Simulation summary

Q: What does HSE06@PBE give for the (010) face of Ga3As2Sb [Cc] (7.1 Å slab)?
A: The calculated lowest direct bandgap is 1.546 eV.

Q: What does HSE give for the (001) face of silicon (13.6 Å film with H-terminated surfaces)?
A: The calculated lowest direct bandgap is 1.665 eV.
Experimentally, bulk Si (diamond, Fd-3m) has a smallest direct gap of 3.4 eV (approximate).

Q: What does HSE give for the (100) surface of In3PAsSb [Imm2] (6.5 Å film)?
A: The calculated lowest direct bandgap is 1.298 eV.

Task: estimate the GGA-PBEsol result for Pb2SnTiO6 [I4/m].
Answer: calculated lowest direct bandgap 2.078 eV

Q: What does GGA-PBEsol give for the (11-20) face of Ba2AgAuBi2 [P-6m2] (10.0 Å slab)?
A: The calculated lowest direct bandgap is 0.389 eV.

Q: What does HSE give for indium nitride?
A: The calculated lowest direct bandgap is 0.574 eV.
As measured, it has a band gap of 0.7 eV (wurtzite, 298 K, approximate).

Task: estimate the r²SCAN result for the (100) face of Cd4HgTe5 [Imm2] (9.2 Å slab).
Answer: calculated lowest direct bandgap 1.655 eV
Experimentally, bulk Cd4HgTe5 (alloy, F-43m) has a band gap of 1.05 eV (300 K, optical transmission).

Task: estimate the HSE06@PBE result for a 2D form of In2TeSe [R3m] (3-layer slab).
Answer: calculated lowest direct bandgap 1.087 eV

Q: What does PBE+D3(BJ) give for WMoTe4 [Cm]?
A: The calculated lowest direct bandgap is 0.961 eV.

Task: estimate the r²SCAN result for HfZrS4 [P2/m].
Answer: calculated lowest direct bandgap 1.193 eV

Q: What does WC give for InBPSb [P3m1]?
A: The calculated lowest direct bandgap is 0.616 eV.

Task: estimate the HSE06@PBE result for the (11-20) face of GaBAs2 [R3m] (14.9 Å slab).
Answer: calculated lowest direct bandgap 1.118 eV

Q: What does GGA-PBEsol give for ScGaN2 [Fd-3m]?
A: The calculated lowest direct bandgap is 1.398 eV.

Q: What does GGA-PBE give for the (110) face of ScCoTe [F-43m] (4.3 Å slab)?
A: The calculated lowest direct bandgap is 0.219 eV.

Q: What does r²SCAN give for Sc2AlN3 [C2/m]?
A: The calculated lowest direct bandgap is 0.954 eV.

Q: What does HSE06@PBE give for the (010) surface of In2GaP2As [Imm2] (12.3 Å film)?
A: The calculated lowest direct bandgap is 1.577 eV.